Simulation summary

crystal; symmetry; system; functional; remark; result; expt.
CdCoO6Sn2; R3; -; revTPSS; -; theoretical band gap Eg 0.00 eV; -
Ga3PtY; I-4m2; point defect Al_{Ga} (5-fold site), sublattice concentration 1/15; GGA-PBEsol; -; DOS near EF (about ±0.4 eV) 0.389 states/eV per atom; -
ordered PbSe0.5Te0.5(100) slab; C2/m; film thickness 21.7 Å; GGA-PBEsol; -; EA 3.66 eV; -
NbS3TeW; P3m1; point defect Se_{S} (site 1 of 3), sublattice concentration 1/12; SevenNet-l3i5 (machine-learned potential); doubtful: it includes the strain energy of another functional's geometry; ΔE_sub 0.12 eV; -
Ta3Nb2VN6; P3; -; revTPSS; -; DOS near EF (about ±0.4 eV) 0.173 states/eV per atom; -
BTa; Fm-3m; -; PET-OMAD-S (machine-learned potential); -; V/N 11.9 A^3/atom; BTa (Cmcm): volume 11.21 Å³/atom (diffraction)
wurtzite AlP(11-20) slab; P6_3mc; film thickness 5.8 Å; HSE06@PBE; -; EA 4.23 eV; -
LiAlO2; P41212; (001) surface, 6.3 Å film; PBEsol+D3; -; EA 2.54 eV; -
InTe; Fm-3m; -; GGA-PBE; -; "a-axis lattice constant 6.275 Å; density 6.516 g cm⁻³; average nearest-neighbor distance 3.138 Å; shortest interatomic distance d_min 3.138 Å"; "a = 6.16 Å (diffraction); InTe (tetragonal, I4/mcm): density 6.29 g/cm³"
ClIIn8La6; I4/m; -; r²SCAN+D4; doubtful: it includes the strain energy of another functional's geometry; formation energy -1.02 eV/atom; -
ScPdZnAl; F-43m; (110) surface, 11.3 Å film; GGA-PBE; -; DOS near EF (about ±0.2 eV) 0.532 states/eV per atom; -
Cu3Sn; -; (0001) film, approx. thickness 8 Å, Ir instead of the outermost Sn; HSEsol; -; theoretical band gap Eg 0.00 eV; -